Crystal  Space group  System  Functional  Remark  Result  experimental value
ordered V5In0.5Ga0.5  C2/m, no. 12  biaxially strained by -2% in the (100) plane  HSE  -  computed band-gap energy 0.00 eV  -
InGa2NAs2  Imm2, no. 44  strained +3.38% in shear between [100] and [001]  PET-OMAD-S (machine-learned potential)  -  strain energy 3.240 meV atom⁻¹; τ_shear 1.576 GPa  -
Hf2N  P-3m1  -  HSE  without LO-TO splitting  highest Γ-point phonon frequency 513 1/cm  -
VPt  P4/mmm  +3% biaxial strain in the (100) plane  HSE12s  -  lowest zone-center optical phonon frequency (negative if imaginary) 148.6 1/cm  -
InN  -  uniaxial [11-20] strain of -1.6%  GFN1-xTB (tight binding)  -  strain energy 1.160 meV atom⁻¹; uniaxial normal stress (compression negative) -1.333 GPa  -
Y2CN2O2  P63/mmc  +2.25% uniaxial strain along [0001]  HSE  -  computed direct band gap 5.192 eV  -
inverse perovskite Er3InN  -  -  LDA (VWN)  -  net magnetic moment μ 1.57 Bohr magnetons per atom  -
ordered Ga0.25Al0.75Sb  R3m, no. 160  -  HISS  -  computed direct band gap 1.619 eV  -
rock-salt PbTe  -  uniaxial [111] strain of +1.2%  SG4  -  computed band-gap energy 0.50 eV  unstrained PbTe (rock salt, Fm-3m): band gap 0.32 eV (300 K, earlier experiment)
InNbO4  P2/c, no. 13  -  DFT-LDA  -  heat of formation -2.63 eV atom⁻¹  -
CsSnCl3  Pnma, no. 62  -  PET-OMAD-S+D3(BJ) (machine-learned potential)  -  Voigt–Reuss–Hill shear modulus 10.16 GPa; polycrystalline Young's modulus (Hill) 26.27 GPa; highest Γ-point phonon frequency of the simulation cell 275.4 1/cm; ν_VRH 0.293; polycrystalline P-wave velocity 2.910 km/s; vt (polycrystal) 1.574 km/s  -
CaYAsS  R3m, no. 160  -  HSE  -  computed band-gap energy 1.01 eV  -
Cu2GaAlTe4  I-42m  -  r²SCAN  -  computed direct band gap 0.591 eV  Cu2GaAlTe4 (alloy, I-42d): band gap 1.65 eV (film, optical absorption)
Au2HgSiS3Te  Cm  -  optB86b-vdW  doubtful: it relaxed to a cell whose proportions differ from the given one's by over 8%  volume per atom 24.2 Å³ per atom  -
Pd3Ni3GeSi2  P-6, no. 174  -  SevenNet-0 (machine-learned potential)  -  heat of formation -0.60 eV atom⁻¹  -
Y4ScAl5  P4/mmm  -  PET-OMat-S (machine-learned potential)  -  volume per atom 22.5 Å³ per atom  -